Simulation summary

Compound, Space group, System, Method, Remark, top zone-centre optical mode [1/cm], measured
Sb2Se2Te, R-3m, -1% biaxial strain in the (0001) plane, PBE+D3(BJ), without LO-TO splitting, 197, -
CaBaHf₂O₆, #123, -, SevenNet-l3i5+D3(BJ) (machine-learned potential), without LO-TO splitting, 801, -
PbZrO₃, #99, "under biaxial strain of +2% in the (001) plane, other dimensions fixed", PET-MAD-S 1.6 (machine-learned potential), without LO-TO splitting, 529, -
WTe₂, -, "2D form, +2% equibiaxial in-plane strain", GGA-PBEsol, without LO-TO splitting, 245, -
BaPd₂Sb₂, #123, -2% (001) biaxial strain, GGA-PBEsol, without LO-TO splitting, 201, -
LuMg3, Pm-3m, -, SevenNet-0 (machine-learned potential), without LO-TO splitting, 172, -
RbCdF₃, #221, with the lattice vectors of CsCdF₃, DFT-LDA, without LO-TO splitting, 417, -
SiGe, #156, uniaxially strained by -0.5% along [11̄00], PET-OMAD-S (machine-learned potential), without LO-TO splitting, 460, "Si0.5Ge0.5 (diamond-type random alloy, Fd-3m): highest zone-centre phonon = 490 cm⁻¹ (film, 300 K, Raman scattering)"
CsRbGeBr₃I₃, #5, -, PET-OMAD-S (machine-learned potential), without LO-TO splitting, 196, -
AlPS4, I222, +0.8% biaxial strain in the (001) plane, r²SCAN+D3(BJ), without LO-TO splitting, 588, -
ScTlSe2, R-3m, -2.4% uniaxial strain along [0001], GGA-PBE, without LO-TO splitting, 253, -
HfZrSe₄, #12, -, PBE+D3(BJ), without LO-TO splitting, 237, -
GeSi₃, #31, +1.5% (010) biaxial strain, Tersoff (force field), without LO-TO splitting, 512, "Si0.75Ge0.25 (diamond-type random alloy, Fd-3m): highest zone-centre phonon = 502 cm⁻¹ (film, 300 K, Raman scattering)"
TiN, #225, with the lattice vectors of ZrN, PET-MAD-S 1.6 (machine-learned potential), without LO-TO splitting, 273, -
Sc₄YInN₆, #6, -, MACE-MPA-0 (machine-learned potential), without LO-TO splitting, 615, -
rock-salt GaN, Fm-3m, -, r²SCAN, without LO-TO splitting, 264, GaN (F-43m): highest zone-centre phonon = 552 cm⁻¹